Calculated properties

[HSE] TiO2 (Pbcn): calculated minimum direct energy gap = 3.90 eV, density = 4.34 g/cc, energy relative to the most stable decomposition products = 36 meV per atom; vs lab value: TiO2 (anatase, I41/amd): smallest direct gap 3.98 eV (experiment quoted from earlier work); TiO2 (tetragonal 4/mmm): density 4250 kg/m³ (single crystal)
[HSE06+D3] BaIn2SiSe6 (I422): net spin moment = 0.0 μ_B/atom
[r2SCAN+rVV10, against HSE06's band edges] NiSi5P4 (I-4), hydrogen interstitial: donor CTL below the CB minimum = 0.14 eV, energy of the defect's acceptor level (E_VBM = 0) = 0.60 eV, energy separation between the deepest defect level and the nearest band edge = 0.14 eV, ΔE_form(H_i, q = +1) at the VBM = 0.96 eV
[r2SCAN+rVV10] CuNi2Te2 (Pmm2): shear modulus = 42 GPa, elastic modulus = 109 GPa
[r²SCAN] Gd7AlV8O32 (Fmm2), (010) facet: E_surf = 0.6 J/m^2
[r²SCAN] Sc2Te3 (R-3m): net spin moment = 0.0 μ_B/atom
[band alignment (HSE06, as a correction to r2SCAN+rVV10)] Li2ZnSiSe4 (I-42m), (101) facet, against: water (remark: about 1.9 eV more on a face of like energy): band-edge margin for hydrogen production at pH 7 with the HSE06 hybrid functional = 0.49 eV
[r2SCAN+rVV10] OsPt2Sb2As2Te2 (P21), neutral antimony vacancy: total magnetic moment difference (cell with one vacancy minus perfect cell) = 0.00 μB
[HSE] BaHfTe3 (Pnma): calculated bandgap energy = 0.3 eV
[r²SCAN] Lu3HfV4O12 (Pm): net spin moment = 0.0 μ_B/atom
[r²SCAN] Ta4Ru (I4/m): shear modulus = 82 GPa, elastic modulus = 221 GPa
[GGA-PBEsol] Pd4Zn3Si (P4/mmm): net spin moment = 0.0 μ_B/atom
[r2SCAN+rVV10] AgAlSiTe4 (I-4): atomic volume = 30 A^3/atom
[r2SCAN+rVV10] MnTh2N3 (Immm), (110) surface: E_surf = 1.7 J/m^2
[GGA-PBEsol] Na7O2(PO4) (Pna21): shear modulus = 21 GPa, elastic modulus = 56 GPa
[r²SCAN] Pd7Se2 (P21/c): formation energy = -0.2 eV per atom
[r²SCAN] LiCuCdGeS4 (Pna21): density = 3.87 g/cc, energy relative to the most stable decomposition products = 17 meV per atom, cohesive energy = 3.53 eV per atom
[r2SCAN+U] BaLaNiPaO6 (Pc), (010) facet: E_surf = 1.0 J/m^2
[r²SCAN] Mg2WPt9 (P4/mmm), (113) facet: work function φ = 5.1 eV
[r²SCAN] W5ReSi12 (Cmme), (001) facet: ΔE_ads of undissociated H2 at the r²SCAN level = -0.58 eV
[r²SCAN] Bi2Ge4O11 (P42/m): density = 4.81 g/cc, energy relative to the most stable decomposition products = 118 meV per atom, cohesive energy = 4.60 eV per atom
[a search for surface states (r2SCAN)] Cu2CdSnSe2S2 (C2): calculated intrusion of empty surface bands into the bulk gap = 0.00 eV, calculated extent of occupied surface states into the band gap = 0.00 eV, calculated portion of the bandgap spanned by surface states = 0.00 eV
[r2SCAN+rVV10] HgZn6O7 (P63): calculated bandgap energy = 0.5 eV
[r²SCAN] Mg3Pt6HgGa2 (P4/mmm): formation energy = -0.7 eV per atom
[HSE06, with the vacuum from r2SCAN+rVV10] Li2HfCl6 (P-31m), (0001) surface: E_vac − E_CBM (HSE06, most stable face) = 4.02 eV
[r2SCAN+rVV10] Sr2AgAsI2 (P63/mmc), neutral iodine vacancy: total magnetic moment difference (cell with one vacancy minus perfect cell) = 1 μB
[r²SCAN] RhPdGa (Pnma): density = 10.93 g/cc, energy relative to the most stable decomposition products = 12 meV per atom, cohesive energy = 4.68 eV per atom, DOS at E_F = 0.54 per eV per atom
[r2SCAN, against HSE06's band edges] LiCuMg2Te2I2 (P-421m), lithium-on-magnesium antisite defect: energy of the defect's acceptor level (E_VBM = 0) = 0.71 eV, energy separation between the deepest defect level and the nearest band edge = 0.71 eV
[r2SCAN+rVV10] herzenbergite (SnS): shear modulus = 18 GPa, elastic modulus = 46 GPa; vs lab value: shear modulus 23.11 GPa (polycrystal, 97% dense, ultrasonic speeds), Young's modulus 39.6 GPa (ultrasonic pulse echo)
[r2SCAN+rVV10] Be4Ga3Ge2As3Te4 (P2221): atomic volume = 23 A^3/atom
[r²SCAN] WB3 (P-6m2): density = 10.28 g/cc, energy relative to the most stable decomposition products = 44 meV per atom, cohesive energy = 6.90 eV per atom, DOS at E_F = 0.26 per eV per atom
[r²SCAN] Nd5NSe4 (R-3m): shear modulus = 45 GPa, elastic modulus = 115 GPa